Simulation summary

Task: estimate the TPSS result for TaMoNiAl (F-43m).
Answer: volume 14.7 Å³ per atom

Task: estimate the OFR2 result for CrSi (Pm-3m).
Answer: volume 11.9 Å³ per atom
Experimentally, CrSi (P213) has a volume of 12.33 Å³/atom (diffraction).

Q: What does DFT (PBEsol) give for HfZr7C4N (R3m)?
A: The volume is 15.3 Å³ per atom.

Q: What does DFT (PBEsol) give for N6TiW5 (P3m1)?
A: The volume is 11.6 Å³ per atom.

Q: What does DFT (r2SCAN) give for Cu2Ga4VZr (P4mm) (uniaxial [100] strain of +3%)?
A: The volume is 15.3 Å³ per atom.

Task: estimate the SevenNet-0 (machine-learned potential) result for As2Cd2Sr (P-3m1) (uniaxial [0001] strain of +1.6%).
Answer: volume 26.8 Å³ per atom

Q: What does DFT (r2SCAN) give for GePdY2 (P21/m)?
A: The volume is 23.0 Å³ per atom.

Task: estimate the BEEF-vdW result for Al6Pt5 (Immm).
Answer: volume 15.6 Å³ per atom

Q: What does PET-MAD-S 1.6 (machine-learned potential) give for ZrRh4Ga3 (R-3m) (+2% biaxial strain in the (0001) plane)?
A: The volume is 15.0 Å³ per atom.

Q: What does hybrid DFT (HSE06) give for InAl2P2As (Imm2)?
A: The volume is 22.9 Å³ per atom.

Task: estimate the DFT (PBEsol) result for Ga3S4SbTe2 (Cm).
Answer: volume 26.9 Å³ per atom

Task: estimate the BEEF-vdW result for Au3Cd (I4/mmm) (uniaxial [110] strain of -1%).
Answer: volume 19.2 Å³ per atom
Experiment gives unstrained Au3Cd (P4/mmm) a volume of 17.46 Å³/atom (diffraction).

Q: What does DFT (r2SCAN) give for Sr2AgGa (R3m)?
A: The volume is 36.2 Å³ per atom.

Q: What does DFT (r2SCAN) give for Mg2S3SeZn2 (R-3m)?
A: The volume is 17.5 Å³ per atom.

Q: What does MACE-MPA-0 (machine-learned potential) give for 8H-SZn (P63mc) ((11-20) biaxial strain, ε = -1.2%)?
A: The volume is 19.9 Å³ per atom.
Experimentally, unstrained SZn (8-layer polytype, P63mc) has a volume of 19.71 Å³/atom (diffraction).

Task: estimate the DFT (PBEsol) result for zinc blende Si0.5Ge0.5 (F-43m) (uniaxial [001] strain of +2%).
Answer: volume 21.4 Å³ per atom